DFT results

According to r2SCAN meta-GGA, 1T-NbTe2 has a volume per atom of 28.6 A^3/atom. Measurements on NbTe2 (C2/m) find a volume of 26.20 Å³/atom (diffraction).
According to r2SCAN+rVV10, SrS7O22 [P1] has an E_f of -1.42 eV/atom.
According to HSE06 hybrid DFT, SiSeS [I212121] has a calculated lowest direct bandgap of 3.53 eV.
At the r2SCAN+rVV10 level, SrAgTeF [P4/nmm] shows an E_f of -2.17 eV/atom.
At the r2SCAN+rVV10, from the optical spectrum level, K2Ba2Pt [R3m] shows a free-carrier plasma frequency ωp of 2.74 eV.
According to r2SCAN meta-GGA, EuBN [Cmcm] has an E_f of -1.08 eV/atom.
At the r2SCAN meta-GGA level, Cs2PO3 [C2/m] shows an εs of 7.2.
According to r2SCAN+rVV10, SbSO4Cl [P-1] has a volume per atom of 17.6 A^3/atom.